Computed values

copper magnesium cadmium antimonide (Cu$_3$Mg$_2$CdSb$_4$) (P-42m) was studied in GGA-PBEsol, where its atomic volume equals 24.0 Å³ per atom. Within rVV10, A15 V$_3$Sb (Pm-3n) is found to have an atomic volume of 15.2 Å³ per atom. As measured, it has a volume of 15.07 Å³/atom (diffraction). Within GGA-PBE, sodium lanthanum oxide (NaLaO$_2$) (R-3m) is found to have an atomic volume of 16.7 Å³ per atom. Within LAK, In$_2$Ga$_2$SeTe$_3$ (Fmm2) is found to have an atomic volume of 33.2 Å³ per atom. Within PET-MAD-S 1.6 (machine-learned potential), HfSi$_2$N$_4$ (Pm) is found to have an atomic volume of 12.0 Å³ per atom. Within PW91, palladium telluride (PdTe$_2$) (Pa-3) is found to have an atomic volume of 25.3 Å³ per atom. As measured, PdTe2 (P-3m1) has a volume of 23.90 Å³/atom (113 K, diffraction). Sc3Al2N5 (Immm) was studied in LDA, where its atomic volume equals 9.8 Å³ per atom. niobium phosphide (NbP) (I4$_1$md) (under biaxial strain of -3% in the (001) plane) was studied in PET-MAD-S 1.6 (machine-learned potential), where its atomic volume equals 15.5 Å³ per atom. KTlCl2 (P-3m1) was studied in GGA-PBE, where its atomic volume equals 32.6 Å³ per atom. Within SevenNet-l3i5 (machine-learned potential), ordered Sn$_{0.5}$Si$_{0.5}$O$_2$ (F-43m) is found to have an atomic volume of 22.8 Å³ per atom. Within PBE+D3(BJ), hafnium chloride (HfCl$_4$) (P2/c) is found to have an atomic volume of 27.3 Å³ per atom. In the lab, it shows a volume of 27.35 Å³/atom (diffraction). B1 CaSe (under an applied pressure of 0.5 GPa) was studied in SevenNet-0 (machine-learned potential), where its atomic volume equals 26.2 Å³ per atom.